* WO3 (P-421m), +1.5% uniaxial strain along [110], other dimensions held: PBEsol (remark: without LO-TO splitting) top zone-centre optical mode 1019 cm⁻¹
* chalcopyrite CGSe, pressurized to 2 GPa: PBE (remark: without LO-TO splitting) top zone-centre optical mode 241 cm⁻¹; vs experiment: CuGaSe2 (I-42d) at ambient pressure: highest zone-centre phonon = 257 cm⁻¹ (polarised infrared reflectivity)
* Br2Cd3Cl2F2 (Fmmm, no. 69), +2% strain applied along the [010] axis: r2SCAN (remark: without LO-TO splitting) top zone-centre optical mode 504 cm⁻¹
* Hg2S3Sn (P-3m1, no. 164): PET-OMat-S (machine-learned potential) (remark: without LO-TO splitting) top zone-centre optical mode 186 cm⁻¹
* AlBaHSi (P3m1, no. 156), biaxially strained by -0.8% in the (0001) plane: PBE (remark: without LO-TO splitting) top zone-centre optical mode 1260 cm⁻¹
* MoSe2Te2W (P-6m2, no. 187): PBE+D3(BJ) (remark: without LO-TO splitting) top zone-centre optical mode 336 cm⁻¹
* yttrium(III) phosphide (Fm-3m, no. 225), using the YAs cell parameters: PBE (remark: without LO-TO splitting) top zone-centre optical mode 195 cm⁻¹
* AlAuHf (F-43m, no. 216): PET-OMat-S (machine-learned potential) (remark: without LO-TO splitting) top zone-centre optical mode 246 cm⁻¹
* CdSn2Sr (Amm2, no. 38): PET-MAD-S 1.6 (machine-learned potential) (remark: without LO-TO splitting) top zone-centre optical mode 171 cm⁻¹
* In2GaP3 (I-4m2): LDA (remark: without LO-TO splitting) top zone-centre optical mode 349 cm⁻¹
* stannic chloride (P2/c, no. 13): PBE+D3(BJ) (remark: without LO-TO splitting) top zone-centre optical mode 351 cm⁻¹
* O6ScSr2Ta (C2/c, no. 15), biaxially strained by +1% in the (001) plane: PBEsol (remark: without LO-TO splitting) top zone-centre optical mode 816 cm⁻¹
* ordered In0.6Sc0.4N (R-3m, no. 166): PET-OMAD-S+D3(BJ) (machine-learned potential) (remark: without LO-TO splitting) top zone-centre optical mode 609 cm⁻¹
* BiKMg (P4/nmm, no. 129), sheared by +2.25% between the [100] and [001] axes: PBE+D3 (remark: without LO-TO splitting) top zone-centre optical mode 257 cm⁻¹
* MoPb2 (P6222): r2SCAN (remark: without LO-TO splitting) top zone-centre optical mode 154 cm⁻¹
* tungsten triselenide (P4/nmm, no. 129): PET-OMAD-S (machine-learned potential) (remark: doubtful: it relaxed to a cell whose proportions differ from the given one's by over 8%; without LO-TO splitting) top zone-centre optical mode 329 cm⁻¹
* GeSSe (P3m1, no. 156): PET-MAD-S 1.6+D3(BJ) (machine-learned potential) (remark: without LO-TO splitting) top zone-centre optical mode 364 cm⁻¹
* silver chromium disulfide (R3m, no. 160), biaxially strained by -2% in the (0001) plane: PBEsol (remark: without LO-TO splitting) top zone-centre optical mode 385 cm⁻¹
* AsCaIZn (Pmm2, no. 25): MACE-MPA-0 (machine-learned potential) (remark: without LO-TO splitting) top zone-centre optical mode 270 cm⁻¹
* Cs6Se6SnZn (Cm, no. 8): PET-OMat-S+D3(BJ) (machine-learned potential) (remark: without LO-TO splitting) top zone-centre optical mode 237 cm⁻¹
* indium mononitride, +1.5% [1-100] uniaxial strain, lateral dimensions fixed: PET-OMat-S (machine-learned potential) (remark: without LO-TO splitting) top zone-centre optical mode 525 cm⁻¹; vs experiment: InN (F-43m): highest zone-centre phonon = 457 cm⁻¹ (film, Raman scattering)
* CuAu-ordered Ga0.5Al0.5N (P-4m2, no. 115): PET-OMat-S (machine-learned potential) (remark: without LO-TO splitting) top zone-centre optical mode 672 cm⁻¹
* Al4PSb3 (Pmm2), -1% biaxial strain in the (001) plane: PET-OMat-S (machine-learned potential) (remark: without LO-TO splitting) top zone-centre optical mode 389 cm⁻¹
* Hf2NbSi4Ti (Pmmm, no. 47): PET-OMat-S (machine-learned potential) (remark: without LO-TO splitting) top zone-centre optical mode 364 cm⁻¹
* CdMgO4Zn2 (Amm2, no. 38), biaxially strained by -1.2% in the (001) plane: PBE (remark: without LO-TO splitting) top zone-centre optical mode 563 cm⁻¹
* TaTi (Cmmm, no. 65), +3% biaxial strain in (001), no Poisson relaxation: SevenNet-0 (machine-learned potential) (remark: without LO-TO splitting) top zone-centre optical mode 120 cm⁻¹
* ordered Cd0.5Zn0.5Se (P3m1, no. 156): PBE+D4 (remark: without LO-TO splitting) top zone-centre optical mode 209 cm⁻¹
* rutile tin(IV) oxide: MACE-MPA-0 (machine-learned potential) (remark: without LO-TO splitting) top zone-centre optical mode 706 cm⁻¹; vs experiment: highest zone-centre phonon = 782 cm⁻¹ (rutile, single crystal, B2g, Raman active)
* Sn2PbSi5 (Cmm2): GFN1-xTB (tight binding) (remark: without LO-TO splitting) top zone-centre optical mode 438 cm⁻¹
* Ca3O5Ti (I4/mcm, no. 140): MACE-MPA-0 (machine-learned potential) (remark: without LO-TO splitting) top zone-centre optical mode 809 cm⁻¹
* B2 nickel monoaluminide (Pm-3m, no. 221), -1.6% strain applied along the [001] axis: PET-OMat-S (machine-learned potential) (remark: without LO-TO splitting) top zone-centre optical mode 296 cm⁻¹
* AlB2N4Sc (P3m1, no. 156): PET-OMat-S (machine-learned potential) (remark: without LO-TO splitting) top zone-centre optical mode 1154 cm⁻¹